1. Rh2FeCr (I4/mmm): SevenNet-0 (machine-learned potential) cell volume per atom 13.2 Å^3/atom
2. aluminum arsenide, biaxially strained by -3% in the (001) plane: GFN1-xTB (tight binding) cell volume per atom 21.1 Å^3/atom; vs experimental value: unstrained AlAs (F-43m): volume 22.67 Å³/atom (diffraction)
3. AlCu2Ni2 (I4/mmm): DFT-PBE ρ 7.654 g/cc, mean distance to the closest neighbouring atom 2.468 Å, a-axis lattice constant 2.841 Å, c-axis length 14.60 Å, mean distance d_avg of the 8 nearest atoms from the Ni site 2.484 Å
4. In3PAs2 (Imm2): DFT (LDA) formation energy -0.21 eV atom⁻¹